Sr₂GeS₄ [P2₁/m, no. 11] by r2SCAN meta-GGA -> volume 25.4 Å³ per atom
HfCuSi2 [P4/nmm] by MS-B86bl -> volume 15.0 Å³ per atom
Li₂MgCl₂Br₂ [Cmmm, no. 65] by PBE0 -> calculated band gap 6.99 eV
Hf₂Sn [I4/mmm, no. 139] by HSE06 hybrid DFT (remark: without LO-TO splitting) -> highest zone-center phonon frequency 164 cm⁻¹
MoN [P6₃/mmc, no. 194] by optB86b-vdW -> volume 10.0 Å³ per atom [measured: MoN (P63mc): volume = 10.01 Å³/atom (diffraction)]
RbMgSbI₆ [P312, no. 149], under an applied pressure of 6 GPa by HSE06 hybrid DFT (remark: without LO-TO splitting) -> highest zone-center phonon frequency 265 cm⁻¹
InSb-IV [Cmcm, no. 63], +1.2% uniaxial deformation along [001] by HSE06 hybrid DFT -> volume 28.2 Å³ per atom [measured: unstrained InSb (F-43m): volume = 33.98 Å³/atom (diffraction)]
Ti₂Ni [I4/mmm, no. 139] by r2SCAN meta-GGA -> lowest optical phonon at the zone centre (negative if imaginary) 176.7 cm⁻¹